First-principles data

Task: estimate the DFT-LDA result for InN (P-6m2).
Answer: average volume per atom 13 Å^3/atom
When InN (P63mc) is measured, the volume is 15.39 Å³/atom (diffraction).

Task: estimate the DFT (PBEsol) result for Fr2ZnF5 (P4/mmm).
Answer: average volume per atom 22 Å^3/atom

Task: estimate the MACE-MPA-0 (machine-learned potential) result for CoNi3Cu2 (P3m1).
Answer: average volume per atom 11 Å^3/atom

Q: What does r2SCAN+D3(BJ)-ATM give for BaSn3Pd (I4mm)?
A: The average volume per atom is 27 Å^3/atom.